DFT-HSE06 gives PbSi4C5 (P3m1) (remark: doubtful: it includes the strain energy of another functional's geometry) a formation energy of 0.24 eV per atom. DFT-r2SCAN predicts that BaSrHfNbO6 (F-43m) has a computed band gap of 0.00 eV. PET-OMat-S (machine-learned potential) gives Lu3HfPd4 (Cm) (+1.6% strain along [001], no Poisson relaxation) a lowest optical phonon at the zone centre (negative if imaginary) of 49.17 cm⁻¹. DFT (LDA) predicts that Pd3Ag (Cmmm) has a volume of 14.6 Å³ per atom. DFT-r2SCAN gives SrGa2P2 (P6_3/mmc) an electron effective mass of 0.33 electron masses. MACE-MPA-0 (machine-learned potential) predicts that Al4HfTiO10 (Amm2) has a lowest optical phonon at the zone centre (negative if imaginary) of 113.5 cm⁻¹. DFT-PBEsol predicts that Mg2SnZnO4 (Pmm2) has a static dielectric constant of 27.8. HISS predicts that BaVN2 (P4/nmm) (remark: without LO-TO splitting) has a highest zone-center phonon of 812 cm⁻¹. DFT-HSE06 predicts that PtPd6Cu (Fm-3m) (remark: without LO-TO splitting) has a highest zone-center phonon of 242 cm⁻¹. SG4 predicts that MgZrIrTl (F-43m) (remark: doubtful) has a static dielectric constant of 37.8. Experimentally, KrF2 (P42/mnm) at ambient pressure has a = 4.585, c = 5.827 Å (193 K). Experimentally, KrF2 (solid) at ambient pressure has a density of 3.3 g/cm³. r²SCAN+rVV10 predicts that β-KrF2 (P42/mnm) (at 0.5 GPa) has a lattice constant a of 4.446 Å, a lattice constant c of 5.666 Å, a density of 3.611 g/cm³, a mean distance to the nearest neighbour of 1.898 Å, a shortest distance from Kr to its first shell of neighbours of 1.898 Å and a longest distance from Kr to its first shell of neighbours of 1.898 Å. DFT-HSE06 gives Ti2Ni (I4/mmm) (remark: without LO-TO splitting) a highest zone-center phonon of 328 cm⁻¹. DFT-HSE06 predicts that GeCd2Zn3O6 (R3) has a formation energy of -1.27 eV per atom. MS1 predicts that BaSrCu3O5 (Amm2) (-1% biaxial strain parallel to (001)) has a computed band gap of 0.00 eV. DFT-HSE06 gives Zn2Mg2SeTe3 (R3m) (+1% strain applied along the [11-20] axis) a volume of 29.7 Å³ per atom. DFT-r2SCAN gives Li2CrOF5 (Cm) a largest spin moment on one atom of 0.970 μB.